MgZn$_2$O$_3$ in P3m1, No. 156 by PBE => lattice constant a 3.295 angstrom, lattice parameter c 15.73 angstrom, density 4.560 g cm⁻³, average nearest-neighbor distance 1.997 angstrom
cubic HfO$_2$ in Fm$\bar{3}$m, No. 225 by PBEsol => atomic volume 10.5 A^3/atom; vs lab value: volume 11.15 Å³/atom (diffraction)
LiAgH2O2 in Pma2, at 6 GPa by LDA => orientationally averaged effective hole mass (harmonic average) 1.203 m_0
Cu$_4$SnBi$_{10}$ in R3m, No. 160 by LDA (remark: doubtful: the cell's symmetry or starting geometry may have kept it from a lower structure) => average DOS within approximately ±0.4 eV of the Fermi level 0.275 states/eV per atom